First-principles data

According to hybrid DFT (HSE06), HgGa4P4Te (R3m) (-2.4% biaxial strain in the (0001) plane) has a volume of 21.9 Å³ per atom.
According to DFT (r2SCAN), Cs₂SCl₆ (Fm3̄m) has a hole mass (harmonic mean over directions) of 2.652 m_e.
At the PBEsol+SOC level, MnIn (P4/mmm) shows a magnetic moment of 1.39 μB per atom.
According to SevenNet-0 (machine-learned potential), Co2NiCu3Zn3Al3 (Cmm2) has a volume of 12.6 Å³ per atom.
According to DFT (r2SCAN), AgBiF₄ (I4₁/amd) has an electron effective mass of 1.13 electron masses.
At the MACE-MPA-0 (machine-learned potential) level, NiAuIn (Imma) (+3% uniaxial strain along [010]) shows an energy relative to the unstrained cell of 3.122 meV/atom and a uniaxial stress, positive in tension of 1.764 GPa.
At the DFT (r2SCAN) level, AlBN₂ (P3m1) (-1% biaxial strain in the (0001) plane) shows a theoretical band gap of 4.74 eV.
At the v2-sregTM level, ordered In₂.₅Ga₀.₅S₄ (I4̄) (-2% uniaxial strain along [110]) (remark: doubtful: the cell's symmetry or starting geometry may have kept it from a lower structure) shows a density of states within about 0.4 eV of the Fermi level of 0.232 states/eV per atom.
At the DFT (r2SCAN) level, SrCaSn₂O₆ (Imm2) shows a theoretical smallest direct gap of 2.851 eV.
According to DFT-PBEsol, HgAl₂Se₂ (C2/m) (remark: doubtful) has a mean electronic relative permittivity of 7.487 and a long-wavelength refractive index (mean over directions) of 2.736.
At the DFT-PBEsol level, Si₃Ge₂Sn (I4̄m2) shows a bulk modulus of 74 GPa.
At the DFT (r2SCAN) level, bismuth selenide (Bi₂Se₃) (R3̄c) shows a lowest optical phonon at the zone centre (negative if imaginary) of 30.88 cm⁻¹.
According to DFT-PBEsol, HgCd5Se2Te4 (P3m1) has a bulk modulus of 44 GPa.
At the hybrid DFT (HSE06) level, BaAg₂As₄ (Fddd) (on the lattice of BaAg2P4) shows a density of states within about 0.4 eV of the Fermi level of 0.047 states/eV per atom.
According to DFT-PBEsol, K₂Li₂ZrSe₄ (C2/m) has an elastic Debye temperature of 265.1 K.
According to DFT-PBEsol, pyrite-type ruthenium ditelluride has a density of states within about 0.4 eV of the Fermi level of 0.655 states/eV per atom, a shear modulus (Hill average) of 83.85 GPa, a Young's modulus (Hill average) of 207.7 GPa, an elastic constant C11 of 275.9 GPa, an elastic constant C12 of 60.59 GPa and an elastic constant C44 of 70.89 GPa.
According to DFT-PBEsol, wolframite-type MgMoO4 (P2/c) (-1.2% biaxial strain in the (001) plane) has a lowest optical phonon at the zone centre (negative if imaginary) of 112.4 cm⁻¹, a mean electronic relative permittivity of 4.932 and a long-wavelength refractive index (mean over directions) of 2.221. In the lab, unstrained MgMoO4 (C2/m) shows a refractive index of 1.83 (powder, at 589 nm, middle principal value, grain immersion in white light).
At the DFT-PBEsol level, ordered AlAs₀.₅Sb₀.₅ (P3m1) (-1.2% biaxial strain in the (10-10) plane) shows an energy relative to the unstrained cell of 2.980 meV/atom and a mean in-plane stress, positive in tension of -1.511 GPa.
According to rVV10, Rb₂CaMgAs₂ (P4̄m2) has a theoretical band gap of 0.97 eV.
At the hybrid DFT (HSE06) level, SrMgO2 (P4/nmm) (on the lattice of BaMgO2) shows a theoretical smallest direct gap of 4.344 eV.
According to DFT (r2SCAN), trigonal lithium niobate (+2.4% shear strain between [0001] and [1-100]) has a mean distance to the nearest neighbour of 1.904 Å, a shortest distance from Nb to its first shell of neighbours of 1.862 Å and a longest distance from Nb to its first shell of neighbours of 2.185 Å.
According to optB86b-vdW, LaTiPt₂Ga (I4̄m2) has a density of states within about 0.2 eV of the Fermi level of 0.911 states/eV per atom.
At the DFT (r2SCAN) level, PdRuF₆ (R3̄) (remark: doubtful: two programs disagree under PBEsol) shows a magnetic moment of 0.00 μB per atom.
At the HISS+SOC level, In₇P₃As₃Sb (R3m) shows a theoretical band gap of 0.00 eV.
According to DFT-PBEsol, TiTaCu (P4/nmm) (at 6 GPa) has a volume of 14.6 Å³ per atom.
At the DFT-PBEsol level, Na₂InAlSe₄ (I4̄) shows a bulk modulus of 26 GPa.
According to PBEsol+D3, KInSiGeO6 (C2) (remark: doubtful: it includes the strain energy of another functional's geometry) has an energy of mixing from KInGe2O6 and KInSi2O6 in the C2/c structure of 5.751 meV/atom.
According to DFT-PBEsol, Cu₂Al (Cmc2₁) has a lowest optical phonon at the zone centre (negative if imaginary) of 81.96 cm⁻¹.
At the revPBE0+SOC level, RbNaCdSnS4 (I-4) shows a volume of 29.1 Å³ per atom.
According to SOGGA, InAl3P3Sb (Amm2) (on the lattice of GaAl3P3Sb) has a lowest optical phonon at the zone centre (negative if imaginary) of -42.75 cm⁻¹.
According to r2SCAN+rVV10, ScTiNO2 (I212121) has a formation energy of -2.92 eV per atom.
At the DFT (r2SCAN) level, ScZnRhO₄ (Imma) (+1.5% biaxial strain in the (100) plane, other dimensions held) shows an energy relative to the unstrained cell of 6.005 meV/atom and a mean in-plane stress, positive in tension of 5.479 GPa.